Relaxed structures from a DFT study of interstitial Pd in LaAlO3 (R-3c)

They can include metastable forms and reference structures, such as a clean host or a free molecule. Learned potentials proposed many of the starting structures, and made any amorphous part.

A periodic cell (Al16La16O48Pd, charge +2), relaxed in r2SCAN with forces of up to 0.19 eV/Å left:
81
Lattice="-5.3688 3.0997 8.7405 -5.3688 -3.0997 -8.7405 0 -6.1993 8.7405" pbc="T T T"
La -5.367 -3.107 -5.46
Al -8.037 -1.573 -4.374
O -5.305 -4.594 -3.348
O -4.072 -2.179 -3.27
O -6.788 -2.363 -3.202
Al -5.404 -3.121 -2.243
La -2.252 -1.277 -1.446
O -3.953 -3.91 -1.203
La -5.366 -6.194 -1.091
O -6.636 -4.007 -1.053
La -8.077 -1.558 -1.093
O -5.493 -1.559 -1.08
Pd -4.025 -2.326 -0.003
O -5.312 -7.69 1.012
O -8.107 -3.063 1.048
O -1.417 -0.646 1.049
O -4.134 -5.287 1.105
O -2.56 -3.093 1.077
O -6.791 -0.672 1.098
O -6.859 -5.495 1.213
O -9.483 -0.786 1.181
O -4.1 -0.743 1.199
La -5.803 -3.374 1.441
Al -5.373 -6.266 2.209
Al -8.111 -1.516 2.205
Al -2.65 -1.532 2.24
O -3.95 -6.935 3.203
O -1.266 -2.29 3.2
O -6.627 -7.148 3.288
La -2.688 -4.648 3.272
O -3.981 -2.475 3.267
O -9.352 -2.444 3.291
O -6.716 -2.281 3.302
O -2.75 -0.059 3.345
O -8.142 -0.042 3.34
La -5.383 -0.006 3.29
La -8.162 -4.688 3.353
O -5.488 -4.731 3.396
Al -5.369 -3.102 4.438
Al -0.017 -3.08 4.372
O -2.567 -6.12 5.341
O -7.997 -6.146 5.385
O -1.429 -3.703 5.449
La -8.039 -1.546 5.446
O -5.283 -1.51 5.398
O -6.708 0.728 5.435
O -4.072 0.892 5.446
La -5.367 -6.205 5.469
O -9.472 -3.912 5.532
O -4.104 -3.917 5.533
O -6.787 -3.735 5.499
La -2.691 -1.542 5.459
Al -2.682 -4.586 6.529
Al -5.311 -0.036 6.531
Al -8.038 -4.643 6.577
O -1.195 -5.356 7.524
O -3.918 -5.567 7.633
O -6.624 -5.39 7.571
La -5.37 -3.099 7.642
O -6.632 -0.881 7.64
O -3.942 -0.767 7.558
O -9.281 -5.547 7.667
O -8.12 -3.154 7.727
O -2.742 -3.163 7.726
O -5.317 1.51 7.69
Al -5.402 -6.134 8.735
Al -8.02 -1.617 8.743
Al -2.743 -1.587 8.717
Al -10.68 -6.165 8.76
La -8.049 -4.657 9.833
La -2.69 -4.658 9.829
O -5.302 -4.598 9.75
O -4.141 -2.205 9.811
La -5.345 0.004 9.83
O -6.798 -2.362 9.906
Al -5.384 -3.11 10.901
O -3.951 -3.84 11.948
O -6.637 -4.015 11.979
O -5.428 -1.607 12.093
Al -8.054 -4.649 13.04
La -5.262 -3.065 14.128

A periodic cell (Al16La16O48Pd, charge +4), relaxed in r2SCAN with forces of up to 0.27 eV/Å left:
81
Lattice="-5.3688 3.0997 8.7405 -5.3688 -3.0997 -8.7405 0 -6.1993 8.7405" pbc="T T T"
La -5.381 -3.095 -5.444
Al -2.749 -1.547 -4.312
O -5.252 -4.562 -3.343
O -6.803 -2.346 -3.174
O -4.13 -2.087 -3.206
Al -5.349 -3.049 -2.199
O -3.681 -3.852 -1.203
La -5.394 -6.239 -1.072
La -8.016 -1.543 -1.082
La -3.123 -0.815 -1.059
O -6.448 -3.998 -1.017
O -5.444 -1.541 -0.973
Al -8.01 -4.64 -0.011
Al -5.579 0.035 0.126
Al -0.065 0.006 0.052
O -2.453 -3.102 0.848
O -5.313 -7.682 1.03
O -8.009 -3.062 1.036
O -4.188 -5.233 1.137
La -5.432 -3.095 1.145
O -4.148 -0.747 1.148
O -1.504 -0.573 1.062
O -6.826 -5.453 1.214
O -9.539 -0.838 1.191
O -6.862 -0.673 1.163
Al -5.384 -6.185 2.208
Al -8.079 -1.567 2.217
Al -2.664 -1.498 2.171
O -3.914 -2.526 3.113
O -3.955 -6.926 3.228
O -6.647 -2.305 3.243
O -1.247 -2.279 3.17
O -6.64 -7.114 3.298
La -8.047 -4.668 3.3
La -2.697 -4.673 3.335
O -9.311 -2.486 3.295
La -5.347 0.003 3.263
O -5.468 -4.708 3.392
O -8.163 -0.062 3.417
O -2.768 -0.053 3.373
Al -10.717 -3.095 4.375
Al -5.327 -3.092 4.358
O -5.147 -1.477 5.274
O -7.983 -6.12 5.38
La -5.501 -6.146 5.384
O -1.358 -3.708 5.433
La -8.07 -1.691 5.356
La -2.589 -1.529 5.414
O -2.651 -6.096 5.457
O -4.034 -3.846 5.482
O -4.119 1.001 5.461
O -9.455 -3.898 5.557
O -6.736 -3.731 5.554
O -6.827 0.571 5.714
Al -5.11 -0.106 6.448
Al -2.617 -4.465 6.47
Al -8.09 -4.682 6.603
O -3.768 -0.71 7.495
O -9.431 -5.7 7.614
O -6.732 -5.438 7.639
O -1.327 -5.361 7.576
O -6.371 -1.261 7.617
O -4.134 -5.266 7.673
La -5.307 -3.233 7.674
O -2.67 -3.099 7.694
Pd -7.332 0.305 7.652
O -8.223 -3.275 7.834
O -5.566 1.273 7.782
Al -8.121 -1.813 8.891
O -5.413 -4.621 9.846
O -4.139 -2.234 9.782
La -8.13 -4.719 9.924
La -2.671 -4.518 9.952
O -6.877 -2.446 10.034
La -5.254 -0.06 9.974
Al -5.406 -3.13 10.974
O -3.942 -3.833 11.939
O -5.417 -1.607 12.096
O -6.617 -4.065 12.201
Al -2.7 -4.64 13.13
La -5.359 -3.065 14.199

A periodic cell (Al16La16O48Pd), relaxed in r2SCAN with forces of up to 0.21 eV/Å left:
81
Lattice="-5.3688 3.0997 8.7405 -5.3688 -3.0997 -8.7405 0 -6.1993 8.7405" pbc="T T T"
La -5.376 -3.104 -5.44
O -5.266 -4.626 -3.303
O -6.779 -2.47 -3.296
O -4.066 -2.19 -3.284
Al -5.377 -3.088 -2.193
La -2.346 -1.314 -1.417
O -3.956 -3.993 -1.255
O -5.698 -1.418 -1.28
La -5.346 -6.166 -1.098
O -6.65 -3.981 -1.052
La -8.069 -1.55 -1.109
Pd -3.952 -2.329 0.087
O -5.292 -7.714 1.04
O -4.122 -5.309 1.102
O -8.089 -3.09 1.082
O -9.474 -0.823 1.139
O -6.784 -0.693 1.095
O -1.406 -0.675 1.063
O -6.838 -5.505 1.171
O -2.307 -3.277 1.32
O -4.09 -0.594 1.274
La -5.751 -3.331 1.375
Al -5.375 -6.255 2.199
Al -8.107 -1.519 2.203
Al -2.65 -1.548 2.229
O -3.957 -6.902 3.229
O -6.643 -7.12 3.28
La -8.138 -4.685 3.344
La -2.686 -4.646 3.264
O -9.35 -2.438 3.291
O -3.985 -2.444 3.272
O -6.706 -2.256 3.301
O -1.265 -2.164 3.322
O -8.158 -0.022 3.305
La -5.359 -0.007 3.27
O -2.769 -0.024 3.324
O -5.511 -4.706 3.357
Al -5.371 -3.099 4.421
Al -0.018 -3.071 4.375
Al -2.666 1.52 4.369
O -7.941 -6.185 5.437
O -2.54 -6.141 5.364
O -5.267 -1.529 5.425
La -2.667 -1.539 5.45
O -6.73 0.698 5.434
O -4.077 0.89 5.449
La -5.378 -6.206 5.474
O -9.463 -3.972 5.473
O -4.095 -3.945 5.491
O -6.783 -3.751 5.485
O -1.405 -3.731 5.465
La -8.068 -1.547 5.473
Al -2.683 -4.592 6.53
Al -5.326 -0.032 6.534
Al -8.04 -4.641 6.577
O -9.315 -5.536 7.644
O -3.945 -5.538 7.615
O -1.234 -5.35 7.563
O -6.64 -0.873 7.642
O -3.952 -0.726 7.59
O -6.647 -5.274 7.655
O -8.165 -3.136 7.676
La -5.385 -3.105 7.663
O -2.774 -3.138 7.69
O -5.364 1.535 7.652
Al -5.388 -6.185 8.722
Al -2.74 -1.585 8.717
Al -10.699 -6.172 8.754
Al -8.024 -1.593 8.755
La -8.047 -4.662 9.807
La -2.708 -4.685 9.83
O -5.272 -4.613 9.777
O -6.787 -2.518 9.811
O -4.121 -2.219 9.82
La -5.351 0.004 9.836
Al -5.387 -3.117 10.894
O -6.636 -4.009 11.988
O -3.953 -3.786 11.991
O -5.485 -1.566 12.031
Al -8.053 -4.651 13.038
La -5.287 -3.072 14.125

A periodic cell (Al16La16O48Pd, charge +1, atomic moments summing to 1 μB), relaxed in r2SCAN with forces of up to 0.22 eV/Å left:
81
Lattice="-5.3688 3.0997 8.7405 -5.3688 -3.0997 -8.7405 0 -6.1993 8.7405" pbc="T T T"
La -5.375 -3.112 -5.457
O -5.327 -4.584 -3.369
O -4.073 -2.182 -3.271
O -6.794 -2.382 -3.22
Al -5.396 -3.116 -2.227
La -2.286 -1.292 -1.421
O -3.955 -4.009 -1.267
La -5.352 -6.181 -1.093
O -6.638 -4.007 -1.051
La -8.053 -1.556 -1.1
O -5.578 -1.509 -1.148
Pd -4.029 -2.326 -0.003
O -5.312 -7.686 1.009
O -8.096 -3.062 1.049
O -1.416 -0.644 1.048
O -4.136 -5.288 1.107
O -2.482 -3.141 1.143
O -6.792 -0.668 1.1
O -6.858 -5.487 1.216
O -9.484 -0.795 1.178
O -4.101 -0.644 1.266
La -5.77 -3.36 1.422
Al -5.373 -6.262 2.208
Al -8.11 -1.516 2.205
Al -2.659 -1.537 2.222
O -3.947 -6.931 3.204
O -1.26 -2.272 3.214
O -6.626 -7.143 3.289
La -2.685 -4.638 3.255
O -9.344 -2.458 3.288
O -3.981 -2.471 3.27
O -6.709 -2.281 3.291
O -8.139 -0.044 3.343
La -5.369 -0.006 3.286
La -8.155 -4.694 3.354
O -5.491 -4.727 3.392
O -2.727 -0.068 3.365
Al -5.37 -3.103 4.434
Al -0.019 -3.075 4.373
Al -2.667 1.523 4.365
O -2.561 -6.125 5.347
O -7.992 -6.146 5.386
O -1.428 -3.711 5.449
O -5.283 -1.509 5.394
O -6.714 0.729 5.447
O -4.079 0.901 5.447
La -5.366 -6.215 5.486
O -9.476 -3.907 5.539
O -4.108 -3.92 5.535
O -6.793 -3.732 5.49
La -8.057 -1.546 5.453
La -2.674 -1.545 5.455
Al -2.681 -4.591 6.53
Al -5.313 -0.037 6.532
Al -8.037 -4.64 6.58
O -1.194 -5.365 7.52
O -3.918 -5.562 7.634
O -6.622 -5.361 7.577
O -6.632 -0.882 7.636
O -3.938 -0.759 7.558
O -9.284 -5.557 7.659
O -8.101 -3.173 7.747
O -2.743 -3.165 7.729
La -5.381 -3.098 7.651
O -5.326 1.511 7.687
Al -5.395 -6.151 8.735
Al -8.028 -1.6 8.743
Al -2.741 -1.586 8.719
Al -10.681 -6.165 8.76
O -5.321 -4.578 9.733
La -8.047 -4.651 9.826
La -2.699 -4.67 9.829
O -4.139 -2.195 9.819
La -5.373 0.003 9.834
O -6.801 -2.389 9.903
Al -5.387 -3.111 10.899
O -3.947 -3.846 11.938
O -6.631 -4.02 11.987
O -5.429 -1.606 12.092
Al -8.054 -4.649 13.045
La -5.266 -3.061 14.123

A periodic cell (Al16La16O48Pd, charge +3, atomic moments summing to 1 μB), relaxed in r2SCAN with forces of up to 0.54 eV/Å left:
81
Lattice="-5.3688 3.0997 8.7405 -5.3688 -3.0997 -8.7405 0 -6.1993 8.7405" pbc="T T T"
La -5.383 -3.086 -5.445
Al -2.741 -1.554 -4.307
O -5.26 -4.561 -3.354
O -6.809 -2.346 -3.166
O -4.146 -2.089 -3.228
Al -5.339 -3.056 -2.191
O -3.724 -3.863 -1.211
La -5.382 -6.228 -1.077
La -8.03 -1.555 -1.076
La -3.113 -0.807 -1.06
O -6.456 -3.998 -1.016
O -5.452 -1.542 -0.973
Al -8.007 -4.637 -0.013
Al -0.062 -0.006 0.046
Al -5.572 0.04 0.121
O -2.47 -3.091 0.873
O -5.31 -7.678 1.022
O -8.009 -3.063 1.036
O -4.175 -5.235 1.13
La -5.412 -3.09 1.129
O -1.498 -0.556 1.079
O -6.819 -5.45 1.217
O -9.538 -0.834 1.202
O -6.861 -0.674 1.159
O -4.151 -0.742 1.158
Al -5.375 -6.187 2.205
Al -8.078 -1.568 2.215
Al -2.663 -1.508 2.164
O -3.92 -2.523 3.118
O -3.945 -6.928 3.22
O -6.648 -2.317 3.235
O -1.241 -2.28 3.167
O -6.639 -7.113 3.299
La -8.05 -4.666 3.297
La -2.691 -4.667 3.327
O -9.31 -2.486 3.296
La -5.358 -0.001 3.269
O -5.458 -4.712 3.391
O -8.161 -0.069 3.418
O -2.769 -0.059 3.38
Al -10.717 -3.096 4.375
Al -5.326 -3.089 4.353
Al -2.701 1.554 4.392
O -5.156 -1.47 5.266
La -5.489 -6.155 5.393
O -7.988 -6.124 5.379
O -2.652 -6.087 5.444
O -1.361 -3.705 5.432
La -8.051 -1.684 5.381
La -2.6 -1.527 5.415
O -4.024 -3.833 5.466
O -6.741 -3.747 5.537
O -4.128 0.991 5.464
O -9.455 -3.897 5.559
O -6.833 0.58 5.696
Al -2.625 -4.462 6.473
Al -5.14 -0.114 6.471
Al -8.092 -4.685 6.605
O -3.762 -0.709 7.491
O -9.424 -5.696 7.617
O -6.743 -5.453 7.637
O -1.315 -5.346 7.572
O -6.346 -1.322 7.638
O -4.146 -5.232 7.668
La -5.301 -3.24 7.666
O -2.65 -3.091 7.694
Pd -7.359 0.328 7.654
O -8.225 -3.282 7.837
O -5.549 1.297 7.792
Al -8.096 -1.796 8.87
O -4.128 -2.237 9.794
La -8.123 -4.718 9.925
O -5.426 -4.625 9.858
La -2.672 -4.52 9.948
La -5.27 -0.073 9.946
O -6.882 -2.444 10.049
Al -5.408 -3.131 10.977
O -3.942 -3.841 11.942
O -5.41 -1.611 12.101
O -6.612 -4.06 12.205
La -5.367 -3.07 14.213

A periodic cell (Al16La16O48Pd), relaxed in r2SCAN with forces of up to 0.15 eV/Å left:
81
Lattice="-5.3688 3.0997 8.7405 -5.3688 -3.0997 -8.7405 0 -6.1993 8.7405" pbc="T T T"
La -5.356 -3.085 -5.456
Al -5.37 -6.188 -4.366
O -5.596 -4.502 -3.52
O -6.633 -2.171 -3.379
O -3.933 -2.361 -3.177
Al -5.464 -2.947 -2.226
Pd -4.232 -5.006 -1.973
O -6.809 -3.799 -1.199
La -2.67 -1.568 -1.091
La -8.057 -1.51 -1.094
O -5.486 -1.465 -1.147
La -5.692 -6.521 -0.841
O -3.973 -3.471 -0.623
Al -8.066 -4.622 0.009
O -3.905 -0.763 0.985
O -9.273 -0.721 0.993
O -6.631 -5.361 1.053
O -8.017 -3.08 1.073
La -5.401 -3.091 1.125
O -5.341 -7.784 1.153
O -3.907 -5.466 1.225
O -2.449 -3.15 1.223
O -6.597 -0.796 1.188
O -1.213 -0.824 1.237
Al -8.052 -1.54 2.139
Al -5.357 -6.189 2.239
Al -2.647 -1.589 2.203
O -6.836 -6.921 3.177
O -9.475 -2.271 3.173
O -4.114 -2.29 3.168
La -5.318 0.025 3.235
O -5.388 -4.661 3.307
La -8.054 -4.644 3.285
La -2.648 -4.638 3.289
O -6.754 -2.383 3.3
O -8.051 0.01 3.261
O -2.728 0 3.286
O -4.137 -7.025 3.398
O -1.474 -2.422 3.4
Al -8.053 -7.719 4.387
Al -2.687 -7.722 4.375
Al -5.304 -3.123 4.355
La -7.72 -1.439 5.229
O -9.267 -3.877 5.298
O -3.9 -3.824 5.367
O -5.283 -1.527 5.418
O -6.579 0.816 5.352
O -8.027 -6.159 5.462
La -5.388 -6.158 5.466
O -2.642 -6.21 5.485
La -2.665 -1.547 5.466
O -6.583 -3.868 5.559
O -1.233 -3.944 5.602
O -3.912 0.766 5.58
Al -2.732 -4.676 6.546
Al -8.063 -4.61 6.563
Al -5.327 0.016 6.58
O -4.156 -5.37 7.547
O -6.765 -0.762 7.545
O -9.533 -5.4 7.556
O -6.831 -5.458 7.75
La -5.384 -3.084 7.669
O -2.744 -3.117 7.682
O -4.116 -0.829 7.741
O -5.408 1.54 7.666
O -1.498 -5.508 7.812
O -7.943 -3.168 7.771
Al -5.382 -6.199 8.722
Al -7.987 -1.52 8.824
Al -5.364 3.025 8.781
La -8.034 -4.622 9.83
O -6.562 -2.302 9.763
O -5.305 -4.663 9.852
La -2.756 -4.68 9.906
La -5.351 -0.014 9.862
O -3.918 -2.357 9.952
Al -5.363 -3.087 10.943
O -6.81 -3.824 11.928
O -5.399 -1.55 12.031
O -4.13 -3.924 12.119
La -5.354 -3.08 14.192

A periodic cell (Al16La16O48Pd), relaxed in r2SCAN with forces of up to 0.21 eV/Å left:
81
Lattice="-5.3688 3.0997 8.7405 -5.3688 -3.0997 -8.7405 0 -6.1993 8.7405" pbc="T T T"
La -5.388 -3.113 -5.452
Al -8.034 -1.578 -4.373
O -5.364 -4.578 -3.398
O -4.074 -2.194 -3.272
O -6.797 -2.387 -3.226
Al -5.384 -3.119 -2.213
O -3.962 -4.147 -1.351
La -2.31 -1.32 -1.39
O -5.627 -1.473 -1.194
La -5.35 -6.189 -1.092
O -6.638 -4.005 -1.057
La -8.047 -1.556 -1.099
Pd -4.033 -2.326 -0.01
O -5.318 -7.69 1.012
O -8.075 -3.054 1.039
O -4.135 -5.295 1.101
O -6.791 -0.666 1.097
O -1.415 -0.648 1.053
O -6.858 -5.486 1.215
O -2.434 -3.174 1.185
O -9.484 -0.786 1.185
O -4.092 -0.511 1.346
La -5.741 -3.334 1.39
Al -5.373 -6.255 2.206
Al -8.102 -1.518 2.201
Al -2.672 -1.535 2.207
O -3.949 -6.941 3.201
La -2.689 -4.634 3.244
O -1.258 -2.27 3.22
O -6.625 -7.134 3.292
La -8.129 -4.682 3.334
O -9.341 -2.456 3.289
O -3.981 -2.461 3.269
O -6.703 -2.285 3.281
O -8.135 -0.044 3.341
La -5.37 -0.004 3.291
O -5.474 -4.721 3.385
O -2.692 -0.075 3.392
Al -5.368 -3.102 4.427
Al -0.02 -3.076 4.37
O -7.996 -6.146 5.386
O -2.581 -6.131 5.353
O -1.43 -3.718 5.445
La -8.051 -1.55 5.447
O -5.288 -1.509 5.397
La -2.667 -1.538 5.444
O -4.082 0.904 5.448
La -5.368 -6.218 5.492
O -9.475 -3.901 5.543
O -4.105 -3.912 5.538
O -6.793 -3.739 5.482
O -6.719 0.733 5.457
Al -2.681 -4.597 6.533
Al -5.32 -0.035 6.537
Al -8.033 -4.642 6.582
O -1.196 -5.366 7.524
O -3.918 -5.558 7.638
O -6.622 -5.353 7.576
O -6.631 -0.886 7.641
O -3.939 -0.767 7.554
O -9.287 -5.558 7.661
O -2.735 -3.162 7.727
La -5.386 -3.105 7.653
O -5.346 1.501 7.7
O -8.07 -3.203 7.769
Al -5.383 -6.162 8.742
Al -8.04 -1.589 8.735
Al -2.734 -1.58 8.72
Al -10.688 -6.171 8.759
O -5.351 -4.549 9.712
La -2.703 -4.664 9.833
La -8.034 -4.642 9.826
O -4.135 -2.193 9.819
La -5.378 0.005 9.839
O -6.799 -2.394 9.904
Al -5.389 -3.109 10.897
O -3.949 -3.851 11.937
O -6.631 -4.012 11.997
O -5.428 -1.607 12.094
Al -8.055 -4.651 13.053
La -5.293 -3.072 14.145

A periodic cell (Al40La40O120Pd, charge +2), relaxed in r2SCAN:
201
Lattice="-2.6844 -4.6495 13.1107 8.0532 7.7492 8.7405 -13.4219 1.5498 4.3702" pbc="T T T"
O 1.426 2.42 3.244
La -5.39 0.003 3.313
O -2.8 -0.022 3.325
La 0.023 0.009 3.294
O -1.255 2.179 3.275
Al -8.053 1.55 4.378
Al -2.686 1.551 4.368
O -2.561 3.119 5.422
La -0.022 3.091 5.448
O 2.8 3.123 5.416
La -2.678 -1.541 5.484
O -6.796 0.66 5.485
O -1.427 0.68 5.497
O -9.477 0.914 5.467
O -4.117 0.919 5.456
O 1.255 0.922 5.466
La -5.367 3.103 5.461
Al 2.648 4.617 6.49
Al -10.736 0.005 6.568
Al -5.377 0.005 6.558
Al -0.003 0 6.556
O 4.096 3.85 7.549
O -6.636 -0.913 7.648
O -1.266 -0.92 7.64
O -9.319 -0.671 7.626
O -3.944 -0.661 7.615
La -8.056 1.548 7.648
La -2.701 1.545 7.638
O -3.946 3.736 7.645
O -6.627 3.99 7.626
O -1.274 3.961 7.603
O -10.861 1.531 7.689
O -5.506 1.535 7.669
O -0.131 1.516 7.681
O -9.305 3.731 7.656
O 1.405 3.742 7.678
Al -8.061 -1.543 8.744
Al -2.689 -1.531 8.737
Al -10.736 3.099 8.744
Al -5.37 3.1 8.733
Al -0.069 3.06 8.714
Pd 4.027 5.425 8.741
O -4.109 -2.146 9.827
O -13.295 0.022 9.802
La -10.734 0.005 9.834
O -7.929 0.026 9.806
La -5.381 0.024 9.825
O -2.551 0.016 9.808
La -0.015 -0.02 9.836
O -1.456 2.44 9.818
O -6.799 2.469 9.827
La -8.032 4.648 9.799
La -2.684 4.641 9.828
O -5.238 4.654 9.806
O -0.026 4.651 9.834
O 1.261 7.08 9.841
O 6.647 7.108 9.804
O -1.414 -2.416 9.854
O -9.484 2.236 9.879
O -4.123 2.217 9.862
O 1.214 2.209 9.903
O -1.426 6.894 9.865
O 3.957 7 9.933
La 2.254 4.369 10.191
Al -5.369 -3.02 10.9
Al -2.701 1.539 10.915
Al -8.056 1.552 10.925
Al -5.305 6.163 10.897
Al -0.064 6.236 10.955
Al 5.405 6.232 10.992
O -3.898 -3.758 11.949
O -0.134 -1.565 12.045
La -13.393 -1.535 11.993
La -8.057 -1.526 12.011
La -2.671 -1.529 12.016
O -9.317 0.635 12.022
O -3.95 0.642 12.017
O 1.424 0.597 12.024
O -12.003 0.868 11.991
O -6.63 0.873 11.986
O -1.271 0.867 11.998
La -10.748 3.083 12.021
La -5.36 3.087 12.012
O -2.798 3.076 12.046
O -6.631 5.319 12.01
O -1.293 5.311 12.048
O 4.073 5.277 12.011
O -3.944 5.506 11.986
O -5.344 7.748 12.017
O -0.132 7.745 12.046
La -2.685 7.757 12.024
O -10.865 -1.574 12.051
O -5.49 -1.562 12.051
La -0.141 3.044 12.126
O 2.508 3.029 12.122
O -8.167 3.061 12.056
O 1.351 5.514 12.064
Al -10.738 -0.004 13.114
Al -5.369 0.004 13.108
Al 0.004 -0.018 13.115
Al -8.022 4.571 13.107
Al -2.702 4.657 13.121
Al 2.679 4.652 13.188
La -10.749 -3.086 14.209
O -7.94 -3.06 14.166
La -5.359 -3.083 14.202
O -2.554 -3.065 14.171
O -9.477 -0.872 14.236
O -4.103 -0.868 14.231
O -12.157 -0.641 14.205
O -6.79 -0.634 14.2
O -1.419 -0.629 14.212
La -8.049 1.526 14.211
La -2.714 1.536 14.229
La 2.683 1.534 14.203
O -10.616 1.563 14.171
O -5.241 1.575 14.171
O 0.133 1.57 14.172
O -6.793 3.779 14.234
O -1.43 3.765 14.235
O 3.949 3.774 14.23
O -9.496 4.004 14.226
O -4.117 4.017 14.201
O 1.255 4.027 14.248
O -7.914 6.201 14.2
La -5.332 6.21 14.2
O -2.583 6.221 14.191
La -0.025 6.204 14.225
O 2.82 6.223 14.187
O -4.095 8.439 14.249
Al -8.051 -1.551 15.297
Al -13.406 -1.538 15.307
Al -2.681 -1.549 15.296
Al -10.738 3.02 15.322
Al -5.372 3.102 15.297
Al -0.003 3.1 15.318
O -6.623 -2.236 16.342
O -9.308 -2.468 16.395
O -14.651 -2.439 16.404
O -11.984 -2.216 16.36
La -10.726 -0.024 16.398
O -8.178 -0.025 16.416
La -5.373 -0.006 16.388
O -2.812 -0.022 16.421
La -0.007 -0.008 16.368
O -6.631 2.177 16.377
O -1.258 2.173 16.391
O -9.315 2.414 16.37
O -3.944 2.432 16.362
O 1.419 2.427 16.362
La -8.059 4.638 16.403
O -5.508 4.632 16.413
O -0.15 4.627 16.434
O 5.235 4.63 16.42
La -2.691 4.652 16.401
La 2.685 4.667 16.39
O -3.953 6.837 16.391
O -6.629 7.07 16.353
Al 2.688 1.548 17.404
Al -16.037 -3.06 17.508
Al -8.046 1.543 17.478
Al -2.683 1.551 17.483
Al -5.37 6.198 17.479
O -7.905 3.123 18.528
O -2.545 3.118 18.549
O 2.86 3.171 18.471
La -13.403 -1.544 18.583
O -10.602 -1.534 18.552
O -12.163 0.662 18.607
O -6.788 0.671 18.596
O -1.424 0.68 18.61
O -9.471 0.913 18.574
O -4.101 0.913 18.571
O 1.295 0.923 18.582
La -5.364 3.097 18.559
La 0.006 3.111 18.559
O -4.11 5.317 18.6
O 1.261 5.336 18.593
O -6.796 5.577 18.572
O -1.423 5.572 18.585
Al -8.051 4.65 19.645
Al -10.73 -0.004 19.665
Al -5.371 -0.005 19.654
Al -2.682 4.648 19.666
La 3.114 1.831 20.401
La -8.029 1.547 20.737
O -9.309 3.723 20.715
O 1.442 3.746 20.737
O -6.623 3.985 20.727
O -1.261 3.971 20.728
O -10.874 1.527 20.776
O -5.47 1.529 20.772
La -2.721 1.539 20.763
O -0.14 1.55 20.762
O -3.937 3.733 20.762
Al -5.352 3.093 21.841
Al -0.032 3.179 21.855
La -7.913 4.706 22.835
O -9.405 2.236 22.899
O -6.761 2.44 22.915
O -5.256 4.674 22.916
